formula; space group; system; expt.; method; remark; result
zinc cobalt nitride (Zn₃CoN); P4/mmm, #123; -1% uniaxial strain along [001]; -; r2SCAN; without LO-TO splitting; highest zone-center phonon 774 cm-1
C11b molybdenum digermanide; -; -0.8% uniaxial strain along [001]; -; r2SCAN+D3(BJ); -; "density of states within about 0.2 eV of the Fermi level 0.129 states/eV per atom; energy relative to the unstrained cell 1.101 meV/atom; uniaxial stress, positive in tension -3.065 GPa"
barium magnesium germanide (BaMgGe); P4/nmm, #129; -; volume = 28.42 Å³/atom (diffraction); LAK; -; volume 29.6 Å³/atom
Cu₂ScLuO₂Te₂; P4mm, #99; -; -; HSE06; -; calculated band gap 1.24 eV